DFT results

rigid-ion Morse (force field) run on Nd2NiO4 in I4/mmm, at 3 GPa (remark: not the ground state) finished: mean atomic volume = 13.2 Å³ per atom [measured: Nd2NiO4 (I4/mmm) at ambient pressure: volume 12.96 Å³/atom (diffraction)]
PBEsol run on ZrTiN2 in R-3m finished: lattice parameter a = 3.106 angstrom, unit-cell parameter c = 15.15 angstrom, D_calc = 6.575 g/cm³, average nearest-neighbor distance = 2.169 angstrom, shortest Zr–neighbor distance in the first coordination shell = 2.245 angstrom, maximum distance from Zr to its first-shell neighbors = 2.245 angstrom
PBE run on HfSe2, sheet, -0.5% biaxial strain in its plane finished: electron affinity χ = 5.55 eV
LDA run on antifluorite Na2Se, under biaxial strain of +2% in the (110) plane, other dimensions fixed (remark: doubtful) finished: hole effective mass mh* harmonically averaged over directions = 0.701 m_0
PBE run on Zn6GaAl3O12 in Cm, uniaxially strained by -1% along [001] finished: lattice parameter a = 28.09 angstrom, unit cell dimension b = 3.183 angstrom, unit-cell parameter c = 5.426 angstrom, D_calc = 5.043 g/cm³, average nearest-neighbor distance = 1.946 angstrom, shortest Al–neighbor distance in the first coordination shell = 1.777 angstrom
PBE run on SrCdPCl in Pmm2 finished: computed Eg = 0.00 eV
MACE-MPA-0 (machine-learned potential) run on Pb2HfTiO6 in P4/mmm, relaxed from Pmmm finished: mean atomic volume = 13.5 Å³ per atom
rSCAN run on GeSi2 in P-3m1, uniaxially strained by -2.4% along [1-100] finished: CBM effective mass = 0.28 m_0
HSE06 run on LiPS3 in C2/m finished: computed Eg = 2.84 eV
PBEsol run on bcc Fe in Im-3m finished: mean atomic volume = 11.0 Å³ per atom [measured: volume 11.78 Å³/atom (diffraction)]
MACE-MPA-0 (machine-learned potential) run on Y2TaNbO8 in C2 (remark: without LO-TO splitting) finished: highest Γ-point phonon frequency = 774 cm⁻¹
PBE+D3(BJ) run on ZrWS3Te in P3m1 finished: formation energy from the elements = -0.91 eV/atom
WC run on cementite (Fe3C) finished: DOS near EF (about ±0.4 eV) = 0.841 states/eV per atom, spin polarisation near the Fermi level = -27.18 %, highest spin magnetic moment among all atomic sites = 2.044 Bohr magnetons
r²SCAN run on RbZn2BO3Br2 in R32 finished: hole effective mass mh* harmonically averaged over directions = 2.122 m_0
rev-vdW-DF2 run on CdCuGe2O4 in P4mm finished: mean atomic volume = 13.0 Å³ per atom
PBEsol run on RuFe6 in C2/m, uniaxially strained by +3% along [010] finished: maximum distance from Ru to its first-shell neighbors = 2.865 angstrom, ⟨ε⊥⟩ = -0.781 %
PBEsol run on rock-salt ZrN in Fm-3m, +1.5% biaxial strain in the (110) plane (remark: without LO-TO splitting) finished: highest Γ-point phonon frequency = 493 cm⁻¹
SevenNet-0 (machine-learned potential) run on Cu2AuAg in Pmm2 finished: wavenumber of the lowest-lying optical phonon at the Brillouin zone centre (negative if imaginary) = 56.37 cm⁻¹
PBE run on Ta2Mo3Co3 in Amm2, at p = 2.5 GPa finished: mean atomic volume = 14.4 Å³ per atom
PBE+D3(BJ) run on WMoTe4 in P21/m finished: formation energy from the elements = -0.16 eV/atom
LDA+U run on HgO in F-43m finished: computed Eg = 0.00 eV [measured: HgO (Pnma): band gap 1.9 eV (powder)]
PBE run on Na3NbSe4 in I-43m finished: D_calc = 3.744 g/cm³, average nearest-neighbor distance = 2.672 angstrom, lattice parameter a = 7.511 angstrom, mean Nb-site bond distance (CN = 4) = 2.429 angstrom
PBE+U run on Sc2BiFeO6 in Cm, -1% (001) biaxial strain finished: highest spin magnetic moment among all atomic sites = 3.749 Bohr magnetons
SevenNet-0 (machine-learned potential) run on Hf3Co4Ni2Si6 in F222, -0.5% (001) biaxial strain finished: strain energy Es = 0.534 meV atom⁻¹, mean in-plane stress σ∥ (positive = tensile) = -1.269 GPa
PBEsol run on FeNiB2 in Amm2 finished: mean atomic volume = 7.7 Å³ per atom
PBEsol run on InBiS2 in P3m1, on the lattice of AuBiS2 finished: DOS near EF (about ±0.2 eV) = 0.297 states/eV per atom, avg. Fermi velocity vF = 2.864 10⁵ m/s
rev-vdW-DF2 run on SnGeO2 in Cm finished: CBM effective mass = 0.35 m_0
PBE run on Sc2AlGaO6 in R3 finished: mean atomic volume = 10.5 Å³ per atom
PW91 run on InAuP2 in R3m (remark: doubtful: it includes the strain energy of another functional's geometry) finished: formation energy from the elements = 0.07 eV/atom
PET-OMat-S (machine-learned potential) run on ordered W0.5Mo0.5N in P6_3/mmc, +1.5% (0001) biaxial strain finished: strain energy Es = 10.32 meV atom⁻¹, mean in-plane stress σ∥ (positive = tensile) = 10.56 GPa
PBEsol run on Pb2SnTiO6 in P4/mmm finished: mean atomic volume = 12.8 Å³ per atom
LDA run on TiSiO4 in I4_1md (remark: doubtful: it includes the strain energy of another functional's geometry) finished: formation energy from the elements = -3.14 eV/atom